Calculated properties

- cubic Laves phase ZrCo2: PET-OMat (a learned potential that was trained on PBE), at its own relaxed structure and not DFT's atomic volume 14 Å³ per atom; vs expt.: volume 13.89 Å³/atom (diffraction)
- Nb2AlC MAX phase (P6_3/mmc): SCAN atomic volume 14 Å³ per atom
- Pd2ZrGa (Fm-3m): MS2 atomic volume 16 Å³ per atom
- hexagonal Sc5Ge3 (P6_3/mcm): PET-MAD (a learned potential that was trained on r²SCAN), at its own relaxed structure and not DFT's atomic volume 20 Å³ per atom
- hexagonal YAlO3 (P63/mmc): revTPSS atomic volume 12 Å³ per atom; vs expt.: volume 12.34 Å³/atom (diffraction)
- delta-titanium(II) hydride (Fm-3m): RPBE atomic volume 7 Å³ per atom; vs expt.: volume 7.42 Å³/atom (diffraction)
- EuCdGeS4 (Ama2): vdW-DF-cx atomic volume 23 Å³ per atom
- TlSe-type thallium indium selenide: DFT-LDA atomic volume 26 Å³ per atom; vs expt.: volume 27.90 Å³/atom (diffraction)
- cubic caesium silver bismuth bromide (Cs2AgBiBr6) (Fm-3m): DFT (PBE) atomic volume 38 Å³ per atom
- calcium metagermanate perovskite (Pnma): vdW-DF2 atomic volume 11 Å³ per atom; vs expt.: volume 10.32 Å³/atom (diffraction)
- claudetite (arsenious oxide) (P2_1/c): DFT (PBEsol) atomic volume 16 Å³ per atom; vs expt.: volume 16.56 Å³/atom (diffraction)
- tetragonal stannic fluoride (SnF4) (I4/mmm): RPBE (remark: it relaxed far from the starting structure) atomic volume 19 Å³ per atom; vs expt.: volume 13.01 Å³/atom (diffraction)
- Mn2SiO4 (Pnma): HSEsol atomic volume 11 Å³ per atom; vs expt.: volume 11.61 Å³/atom (diffraction)
- B3 beryllium selenide: DFT (PBEsol) atomic volume 17 Å³ per atom
- chalcopyrite CGSe (I-42d): r²SCAN+rVV10 atomic volume 22 Å³ per atom; vs expt.: volume 21.76 Å³/atom (293 K, diffraction)
- orthorhombic EuZnGeS4 (Fddd): revPBE atomic volume 24 Å³ per atom; vs expt.: volume 23.04 Å³/atom (296 K, diffraction)
- CeOs4P12 (Im-3): r²SCAN+rVV10 atomic volume 15 Å³ per atom
- monoclinic Tl2Hg3Te4 (C2/c): MS2 atomic volume 31 Å³ per atom; vs expt.: volume 31.42 Å³/atom (293 K, diffraction)
- tetragonal Mn3Ta2O8 (I4_1/a): DFT (PBE) atomic volume 12 Å³ per atom; vs expt.: volume 11.81 Å³/atom (100 K, diffraction)
- triclinic strontium lithium aluminum nitride (LiSrAl3N4) (P-1): DFT (PBEsol) atomic volume 11 Å³ per atom
- tetragonal BaNd2CuO5 (P4/mbm): HSE06+D3 atomic volume 14 Å³ per atom; vs expt.: volume 14.49 Å³/atom (diffraction)
- Rb3Ta2AsS11 (Cc): r²SCAN+D4 atomic volume 26 Å³ per atom; vs expt.: volume 25.67 Å³/atom (100 K, diffraction)
- rhombohedral Ce15B8N25 (R-3c): PBE+D3 atomic volume 12 Å³ per atom; vs expt.: volume 13.38 Å³/atom (diffraction)
- orthorhombic Ba2HgS5 (Pnma): revTPSS atomic volume 28 Å³ per atom; vs expt.: volume 27.67 Å³/atom (293 K, diffraction)